rev-vdW-DF2 predicts that a nanosheet of BiCrS2Br2 in Pmm2 (N = 2 layers) (remark: doubtful: differences from other cells or methods may come from unequal k-meshes, smearings or other settings) has a density of states N(E) averaged over approximately EF ± 0.2 eV of 0.239 states/eV per atom.
PBE+D3(BJ) gives a (11-20)-oriented wurtzite MgSe surface in P6_3mc (film thickness 6.3 Å) (remark: doubtful: it includes the strain energy of another functional's geometry) a surface formation energy of 0.6 J/m^2.
r2SCAN gives ordered Sn1.5Si3.5C in Cm an atomic volume of 18 Å³/atom.
PBE predicts that a (1 0 0)-oriented TiSiO4 surface in Pmn2_1 (film thickness 7.0 Å) has an E_vac − E_CBM of 4.4 eV.
PBEsol predicts that a (11-20)-oriented hexagonal GaP surface (film thickness 7.7 Å) has an average nearest-neighbor distance ⟨dNN⟩ of 2.318 angstrom, a slab thickness between the outermost nuclei of 6.124 angstrom and a minimum distance between any two atoms of 2.296 angstrom.
PBE0@PBE predicts that a (11-20)-oriented NaYF4 surface in R-3m (film thickness 3.9 Å) has a calculated lowest direct bandgap of 9.494 eV.
PBEsol predicts that Cs2O in Pnnm has a unit-cell parameter a of 6.378 angstrom, a unit cell dimension b of 7.064 angstrom and a lattice parameter c of 4.202 angstrom.
WC gives the (100) surface of Cd2SeTe in P4/nmm (8.3 Å film) an E_vac − E_VBM of 4.9 eV.
PBEsol predicts that a (10-10)-oriented Ti2CN surface in R-3m (film thickness 3.5 Å) has a work function φ of 3.4 eV.
PBE+D3 predicts that neutral As on the In site (site 2 of 5) in ordered InP0.8As0.2 in Cm (30-atom supercell, elemental reference states) (remark: doubtful: it includes the strain energy of another functional's geometry) has a defect formation energy of 1.8 eV.
rigid-ion Morse (force field) predicts that a (1 0 0)-oriented MgSiO3 surface in C2/m (film thickness 10.3 Å) has a surface formation energy of 1.2 J/m^2.
LDA gives a nanosheet of CaSnF2I2 in P4mm (thickness 1 layer) (remark: doubtful) an E_vac − E_CBM of 3.8 eV.
PBEsol gives In replacing Y (site 1 of 2) in ordered YGa0.5Al0.5O3 in R3 (1 out of 8) a substitution energy of 4.7 eV.
PBE gives zincblende CdS in F-43m a speed of sound (longitudinal, polycrystalline) of 4.062 km s⁻¹, a transverse wave speed cT in a polycrystalline solid of 1.890 km s⁻¹ and a Debye temperature ΘD from the average sound velocity of 213.2 K. As measured, CdS (P63mc) has a longitudinal speed of sound of 4.5 km/s (single crystal, 300 K, piezoelectrically active mode), a transverse speed of sound of 1.76 km/s and a Debye temperature of 215 K (from elastic constants, low-temperature limit, T = 0).
optB88-vdW predicts that neutral interstitial O in ordered Na0.5Li0.5Ta0.5Nb0.5O3 in R3 (40-atom supercell, elemental reference states) (remark: doubtful: it includes the strain energy of another functional's geometry) has a defect formation energy of 1.1 eV.
PBEsol predicts that ScBi2FeO6 in R3 (remark: not the ground state) has a net magnetization of 0.5 μB per atom.
PET-OMat-S (machine-learned potential) predicts that ordered In0.8Al0.2P in R3m has a Hill shear modulus of 33.44 GPa, a Hill-averaged Young's modulus of 85.05 GPa, an elastic stiffness coefficient c11 of 112.4 GPa, an elastic stiffness coefficient c12 of 40.08 GPa, an elastic stiffness coefficient c13 of 32.34 GPa and an elastic stiffness coefficient c33 of 125.0 GPa.
r2SCAN predicts that Ti2ReB2 in P4/mbm has a density of states N(E) averaged over approximately EF ± 0.4 eV of 0.270 states/eV per atom.
PBE predicts that the (001) surface of YSc4N5 in I4/m (9.1 Å film) has an E_vac − E_CBM of 3.2 eV.
GLLB-SC predicts that a nanosheet of β-GaS (N = 3 layers) has a calculated lowest direct bandgap of 3.253 eV. In the lab, bulk GaS (P63/mmc) shows a smallest direct gap of 2.92 eV (modulated reflectance at room temperature).
PBE+D3(BJ) gives a (1 1 0)-oriented thortveitite-type In2Si2O7 surface (film thickness 5.2 Å) an E_vac − E_VBM of 7.4 eV.
PBE gives a (11-20)-oriented Y3AlN4 surface in R-3m (film thickness 6.7 Å) an E_vac − E_VBM of 3.0 eV.
PBEsol predicts that Zn2CdHg3Te6 in Cm has a formation enthalpy of -0.3 eV atom⁻¹.
PBEsol predicts that ordered NiGe0.5Si0.5 in Pmc2_1 (remark: without LO-TO splitting) has a maximum zone-center phonon frequency (no LO-TO splitting) of 380 1/cm.
revTPSS predicts that C40 TaSi2 in P6_222 has a density of states N(E) averaged over approximately EF ± 0.4 eV of 0.302 states/eV per atom.
PBE predicts that a neutral Mo monovacancy (next to 6 Te) in ordered MoS0.5Te1.5 in P3m1 (24-atom supercell, elemental reference states) (remark: doubtful: it includes the strain energy of another functional's geometry) has a defect formation energy of 2.9 eV.
LDA gives a (1 0 0)-oriented ordered Ta0.5Nb0.5As0.5P0.5 surface in Imm2 (film thickness 8.3 Å) a surface formation energy of 2.9 J/m^2.
LDA gives a (0 0 1)-oriented α-cristobalite-like CO2 surface (film thickness 8.5 Å) an E_vac − E_VBM of 9.4 eV.
LDA gives a nanosheet of ordered AlTe0.5Se0.25S0.25 (remark: doubtful) an E_vac − E_CBM of 3.8 eV.
PBE predicts that AlBP2 in Cm has a calculated energy band gap of 0.0 eV.
PBE predicts that As replacing C (site 4 of 4) in Si8C5Ge3 in P-4 (1 out of 10) (remark: doubtful: it includes the strain energy of another functional's geometry) has a substitution energy of -0.6 eV.
PBEsol gives a (0 0 1)-oriented rocksalt YAs surface in Fm-3m (film thickness 11.5 Å) a density of states N(E) averaged over approximately EF ± 0.2 eV of 0.101 states/eV per atom.